Calculated properties

Pd3W2Nb (space group No. 123) by r²SCAN -> phonon-limited in-plane resistivity ρab at 300 K 16.54 μΩ-cm, ρph(300 K) along c 16.97 μΩ-cm, EPC constant λ 0.479, average distance an electron travels between collisions at 300 K 7.054 nm
SnSi6C (space group No. 111), (001)-plane biaxial strain: -2.4% by HSE -> cell volume per atom 18 Å³/atom
Sn2Ir (space group No. 225) by DFT-LDA -> cell volume per atom 21 Å³/atom [experiment: volume = 21.22 Å³/atom (diffraction)]
AlGa2As3 (space group No. 156), at 1 GPa by HSE -> calculated bandgap energy 1.8 eV
CuTiGe (space group No. 189), cell parameters taken from TiPdGe by DFT-LDA -> D(E) averaged from about 0.2 eV below to about 0.2 eV above EF 1.011 states/eV per atom
Ge3Si2C (space group No. 156) by SG4 -> K0 95 GPa
Zn2CdBe3S6 (space group No. 156) by evGW0@PBEsol -> calculated bandgap energy 3.2 eV
hcp Co (space group P63/mmc), +1.5% shear strain between [1-100] and [0001] by PET-OMat-S (machine-learned potential) -> strain energy per atom 0.608 meV per atom, shear stress σs 1.206 GPa
zinc-blende AlP (space group No. 216), (110)-plane biaxial strain: +1% by WC -> cell volume per atom 21 Å³/atom
LaAgMgCa (space group No. 44) by DFT-LDA (remark: doubtful: it includes the strain energy of another functional's geometry) -> ΔE_mix vs. Fm-3m CaMg2La and Fm-3m CaAg2La 39.66 meV per atom
Al2RhIr (space group No. 225) by MS1 -> cell volume per atom 13 Å³/atom
SnAl2ZnO6 (space group No. 164), (0001)-plane biaxial strain: +0.8% by rev-vdW-DF2 -> strain energy per atom 1.333 meV per atom, average in-plane normal stress (+ tensile, − compressive) 2.296 GPa
ZnBe3SeTe3 (space group No. 6), (100)-plane biaxial strain: +1% by GFN1-xTB (tight binding) -> frequency of the lowest Γ-point optical mode (negative values denote imaginary frequencies) 64.12 1/cm
Sn2ZnCa3 (space group No. 123) by r²SCAN -> ΔHf -0.5 eV atom⁻¹
Sn2Pt2Rh (space group No. 164) by HSE -> cell volume per atom 19 Å³/atom
HfRu2Cd (space group P4/mmm) by mBEEF -> cell volume per atom 16 Å³/atom
Nb2Pd (space group P4/nmm), at 2 GPa by HSE12s (remark: without LO-TO splitting) -> top zone-centre optical mode 262 1/cm
AlCuMo6 (space group No. 200) by GGA-PBEsol (remark: doubtful) -> D(E) averaged from about 0.2 eV below to about 0.2 eV above EF 0.610 states/eV per atom
spinel Ga2ZnO4, under uniaxial strain of +3% in the [110] direction, other dimensions fixed by HSE -> frequency of the lowest Γ-point optical mode (negative values denote imaginary frequencies) 129.2 1/cm
PdKCsCl4 (space group No. 47), +3% biaxial strain in (001), no Poisson relaxation by r²SCAN -> ε(0) 5
CdB2ZrS3O3 (space group P1) by WC -> calculated bandgap energy 2.2 eV
PtTeBr2 (space group No. 11) by rev-vdW-DF2 -> harmonic mean of the directional hole effective masses 0.800 m₀
CaO2 (space group No. 71), at 10 GPa by r2SCAN-L -> calculated direct gap Eg,dir 2.580 eV
GaBNAs (space group Pmc21) by HSE -> ΔHf -0.2 eV atom⁻¹
wurtz-kesterite ZnCu2SiS4, -2% uniaxial strain parallel to [100] by GGA-PBEsol -> ε(0) 10
RuTaN2 (space group No. 25) by r²SCAN -> D(E) averaged from about 0.2 eV below to about 0.2 eV above EF 0.318 states/eV per atom, average Fermi velocity 4.649 10⁵ m/s, orientationally averaged unscreened plasma frequency 4.380 eV, direction-averaged ρλ 13.86 10⁻¹⁶ Ω m²
MgSeO4 (space group No. 82), (001)-plane biaxial strain: +1.5% by MS0 -> strain energy per atom 0.166 meV per atom, average in-plane normal stress (+ tensile, − compressive) 0.237 GPa
KMgP (space group P4/nmm) by PET-MAD-S 1.6 (machine-learned potential) -> ΔHf -0.8 eV atom⁻¹
MoNbSi4C6 (space group No. 156) by TM -> ΔHf 0.0 eV atom⁻¹
SnSi5 (space group No. 12) by GGA-PBEsol -> frequency of the lowest Γ-point optical mode (negative values denote imaginary frequencies) 56.70 1/cm
CuAgS (space group No. 63) by r²SCAN (remark: without LO-TO splitting) -> top zone-centre optical mode 303 1/cm
ZnNiRhZr (space group No. 216) by HSE (remark: doubtful: the cell is unstable against strain in DFT) -> stiffness matrix element C11 110.4 GPa, stiffness matrix element C12 197.2 GPa, stiffness matrix element C44 65.58 GPa